DFT results

orthorhombic BaF2 (No. 62) / r2SCAN / atomic volume 17.9 Å^3/atom [measured: BaF2 (Fm-3m): volume 19.86 Å³/atom (diffraction)]
alpha-Ti3AlC2 / PBE / atomic volume 12.8 Å^3/atom
monoclinic BaSrBi4O12 (No. 10) / MACE-MPA-0 (machine-learned potential) / Hill shear modulus 25.99 GPa / Young's modulus E in the Hill approximation 68.46 GPa / ν (Hill average) 0.317 / vL (polycrystal) 3.858 km/s / polycrystalline transverse sound velocity 1.996 km/s / Debye temperature from elastic constants 255.2 K
monoclinic HfNb3N4 (No. 15) / PET-OMat-S (machine-learned potential) / Hill shear modulus 161.6 GPa / Young's modulus E in the Hill approximation 411.8 GPa / highest Γ-point phonon frequency of the simulation cell 642.9 cm-1 / energy per atom referenced to the Imm2 atomic arrangement -6.540 meV per atom / ν (Hill average) 0.274 / vL (polycrystal) 7.356 km/s
rhombohedral In2GaAl2P5 (No. 160), +3.6% axial strain along [1-100] at fixed cross-section / HSE06 / theoretical energy gap 1.70 eV
orthorhombic MgZnGe4O10 (No. 38) / PBE / Debye temperature from elastic constants 543.7 K
trigonal ordered Sn0.125Si0.875C (No. 156), [11-20], [0001] shear strain component = +4.5% / PBE / ⟨dNN⟩ 1.905 angstrom / shortest C nearest-neighbour distance 1.856 angstrom / longest C–neighbour distance in the first coordination sphere 2.063 angstrom
Ba2CaTeO6 (Fm-3m), at 12 GPa / PBEsol / mean clamped-ion dielectric constant 4.057 / lowest zone-center optical phonon frequency (negative if imaginary) -47.60 cm-1
C14 Laves phase TiFe2 / PBEsol / density of states N(E) averaged over approximately EF ± 0.4 eV 1.258 states/eV per atom / DOS spin polarization near EF -9.09 % / largest atomic spin magnetic moment 0.726 μ_B [measured: ordered moment 1.4 μB (for Fe, the largest, on the 6h site, at 4 K)]
monoclinic InB3N4 (No. 12) / r2SCAN+D3(BJ) / density of states N(E) averaged over approximately EF ± 0.4 eV 0.086 states/eV per atom
Au2CuInSn (P3m1), -4.5% biaxial strain in the (11-20) plane / PBE / atomic volume 20.2 Å^3/atom
monoclinic Pb3ZrHf2O9 (No. 6) / LDA / electron band mass 0.31 m0
rhombohedral GaAlPSb (No. 160), lattice parameters set to GaAlAsSb values / PBEsol / density of states N(E) averaged over approximately EF ± 0.2 eV 0.047 states/eV per atom
thortveitite (Sc2Si2O7) (No. 12) / rigid-ion Morse (force field) / atomic volume 11.7 Å^3/atom [measured: volume 11.47 Å³/atom (diffraction)]
ordered Sn0.5Ge0.5Se, sheet, uniaxial strain εxx = +2%, x ∥ shortest lattice vector / LDA (remark: doubtful) / E_vac − E_VBM 4.78 eV
orthorhombic MoPtNi (No. 44) / RPBE / density of states N(E) averaged over approximately EF ± 0.2 eV 0.718 states/eV per atom / avg. Fermi velocity vF 3.965 10⁵ m/s
gamma-TiCu (P4/nmm), -0.5% biaxial strain in the (100) plane / WC (remark: doubtful: it includes the strain energy of another functional's geometry) / E(ε) − E(0) 0.281 meV per atom
hexagonal Ba3FeN3 (No. 176) / PBEsol / atomic volume 21.9 Å^3/atom
trigonal Co2Ag2AlAs (No. 156), uniaxial strain ε = +1.5% along [0001] / optB86b-vdW (remark: doubtful) / largest atomic spin magnetic moment 0.000 μ_B
Zn2In2O5 (P63/mmc) / PBE / elastic tensor component C13 80.25 GPa / elastic tensor component C33 199.7 GPa / elastic tensor component C44 42.03 GPa / ν (Hill average) 0.353 / vL (polycrystal) 5.618 km/s / polycrystalline transverse sound velocity 2.679 km/s
Rb2SnI6 (Fm-3m) / PBE+D3 / formation energy per atom -1.25 eV per atom
PtAu (R-3m) / EAM (force field) / elastic tensor component C44 43.34 GPa / ν (Hill average) 0.381 / vL (polycrystal) 3.522 km/s / polycrystalline transverse sound velocity 1.546 km/s / Debye temperature from elastic constants 201.7 K
monoclinic BaMoP2O8 (No. 12) / LDA / largest atomic spin magnetic moment 1.551 μ_B [measured: ordered moment 1.42 μB (for Mo, with a calculated covalent form factor, at 1.5 K, by neutron diffraction, on a powder)]
rhombohedral CuInTe2 (No. 160) / PBEsol / atomic volume 29.3 Å^3/atom [measured: CuInTe2 (I-42d): volume 29.33 Å³/atom (diffraction)]